Computed values

When ordered Ta1.5Nb1.5Br8 (Cm) is calculated with HSE06 hybrid DFT (remark: doubtful: the step to a band edge, which was taken from another method's bands, may not hold here), the calculated minimum vertical band gap is 0.160 eV.
When NaCO2 (P21/c) (-1% uniaxial strain along [010]) is calculated with HSE06@PBE, the calculated minimum vertical band gap is 5.307 eV.
When TiSiC2 (R3m) (-1% biaxial strain in the (0001) plane) is calculated with optB88-vdW, the calculated minimum vertical band gap is 1.363 eV.
When CsAgPb2I6 (P4/mmm) is calculated with DFT (PBE), the calculated minimum vertical band gap is 0.871 eV.
When PbSnSSe (Amm2) (at 6 GPa) is calculated with r2SCAN meta-GGA, the calculated minimum vertical band gap is 0.832 eV.
When BaCl2 (barium chloride) (Pnma) (-2.25% biaxial strain in the (100) plane, other dimensions held) is calculated with HSE06 hybrid DFT, the calculated minimum vertical band gap is 6.124 eV.
When ordered InGa0.5Al0.5O3 (P-6m2) (+2% biaxial strain in the (0001) plane, other dimensions held) is calculated with HSE06 hybrid DFT, the calculated minimum vertical band gap is 3.200 eV.
When SnTiBa2O6 (Amm2) (+0.8% uniaxial strain along [001]) is calculated with HSEsol, the calculated minimum vertical band gap is 4.133 eV.
We ran HSE06 hybrid DFT on HfSiC2 (P63mc) (+0.8% biaxial strain in the (0001) plane) and found that its calculated minimum vertical band gap is 1.979 eV.
When ordered PbZr0.5Ti0.5O3 (Pmm2) (+1.5% biaxial strain in the (010) plane) is calculated with LDA (VWN), the calculated minimum vertical band gap is 2.304 eV.
We ran HSE06 hybrid DFT on Cs2HfF6 (cesium hexafluorohafnate) (P-3m1) and found that its calculated minimum vertical band gap is 9.691 eV.
We ran HSEsol on Ti3SiO8 (C2/m) (-2% biaxial strain in the (001) plane) and found that its calculated minimum vertical band gap is 3.147 eV.
When tetragonal PTO (+0.8% uniaxial strain along [110]) is calculated with HSEsol, the calculated minimum vertical band gap is 3.390 eV.
We ran GW (G0W0@PBE) on ordered GaP0.5As0.5 (P-4m2) (+1% biaxial strain in the (100) plane, other dimensions held) and found that its calculated minimum vertical band gap is 1.698 eV. In the lab, GaP0.5As0.5 (alloy, F-43m) shows a smallest direct gap of 2.04 eV (polycrystal, 1e+17 carriers per cm³, 300 K, electroreflectance).
We ran r2SCAN meta-GGA on ZrSiC2 (R3m) (on the lattice of TiSiC2) and found that its calculated minimum vertical band gap is 1.282 eV.
We ran GW (G0W0@PBE) on TiSnSi2O8 (P3) (at 3 GPa) and found that its calculated minimum vertical band gap is 6.388 eV.
We ran optB88-vdW on Li5NCl2 (R-3m) (+1.5% uniaxial strain along [1-100]) and found that its calculated minimum vertical band gap is 2.086 eV.
When MgZn3O4 (P-43m) (+3% uniaxial strain along [001]) is calculated with HSE06 hybrid DFT, the calculated minimum vertical band gap is 2.875 eV. Experimentally, MgZn3O4 (alloy, P63mc) has a band gap of 3.83 eV (film, optical absorption).
When Ge3Pb5O8 (Imm2) is calculated with DFT (PBEsol), the calculated minimum vertical band gap is 1.005 eV.
When BaPbTi2O6 (I4/mmm) (on the lattice of SrPbTi2O6) is calculated with SCAN, the calculated minimum vertical band gap is 2.250 eV.
When TiHfMgSrO6 (F-43m) (on the lattice of BaMgHfTiO6) is calculated with r2SCAN meta-GGA, the calculated minimum vertical band gap is 2.211 eV.
When ordered WS0.5Se0.5Te (P3m1) (+3% biaxial strain in the (0001) plane) is calculated with r2SCAN+D3(BJ) (remark: doubtful: the gap is so narrow that the bands may be crossed or inverted), the calculated minimum vertical band gap is 0.875 eV.
When ordered Si2.5Ge0.5N4 (Pm) (+1.2% uniaxial strain along [010]) is calculated with HSE06@PBE, the calculated minimum vertical band gap is 5.659 eV.
We ran PBE0@PBE on Ga2AlPAs2 (P3m1) (-1.2% uniaxial strain along [0001]) and found that its calculated minimum vertical band gap is 2.208 eV.
We ran WC on PdPtNa4C4 (P-3m1) and found that its calculated minimum vertical band gap is 0.615 eV.
We ran r2SCAN meta-GGA on Ga4Br7 (R-3m) and found that its calculated minimum vertical band gap is 2.447 eV.
We ran GLLB-SC on Si2GeO6 (C222) (-0.8% uniaxial strain along [100]) and found that its calculated minimum vertical band gap is 7.822 eV.
When Zn3Cd3SeTe5 (Cm) is calculated with DFT (PBEsol), the calculated minimum vertical band gap is 0.309 eV.
We ran HSE06 hybrid DFT on zinc-blende cadmium selenide (F-43m) (at 2 GPa) and found that its calculated minimum vertical band gap is 1.320 eV. As measured, CdSe (zincblende, F-43m) at ambient pressure has a band gap of 1.7 eV (300 K).
We ran GW (G0W0@PBE) on SnSSe (P63mc) (-0.8% biaxial strain in the (0001) plane) and found that its calculated minimum vertical band gap is 1.494 eV.
When ordered Zr0.25Ti0.75O2 (P-4m2) (+1.2% biaxial strain in the (001) plane) is calculated with GFN1-xTB (tight binding), the calculated minimum vertical band gap is 1.630 eV.
When ordered Sc0.25Ga0.25Al0.5N (P4mm) (-3% uniaxial strain along [100], other dimensions held) is calculated with r2SCAN meta-GGA, the calculated minimum vertical band gap is 1.014 eV.